Computed values

PBE+U predicts that orthorhombic MnCoAgO₄ (Pnma, orthorhombic) has an a-axis length of 9.356 Å, a b lattice parameter of 6.784 Å and a length of lattice vector c of 5.300 Å.
DFT (PBEsol) predicts that Mg2CdZn2O5 (R3m) has an a-axis length of 3.281 Å, a length of lattice vector c of 40.70 Å, a ρ of 4.881 g/cc and an average nearest-neighbor distance of 1.984 Å.
DFT (PBEsol) gives rutile TiO₂ (P4₂/mnm, tetragonal) (under biaxial strain of +1.5% in the (001) plane) an a-axis length of 4.667 Å, a length of lattice vector c of 2.920 Å, a ρ of 4.170 g/cc, an average nearest-neighbor distance of 1.946 Å, a shortest O nearest-neighbour distance of 1.946 Å and a distance from O to its farthest first-shell neighbor of 2.014 Å. In experiments on unstrained TiO2 (rutile, P42/mnm), a = 4.594 Å and the density is 4.26 g/cm³ (298 K).
DFT (PBE) gives Ba2MnHgS4 (P4/mmm) an a-axis length of 4.725 Å, a length of lattice vector c of 10.79 Å, a ρ of 4.539 g/cc, an average nearest-neighbor distance of 2.581 Å, a shortest Hg nearest-neighbour distance of 2.402 Å and a distance from Hg to its farthest first-shell neighbor of 2.402 Å.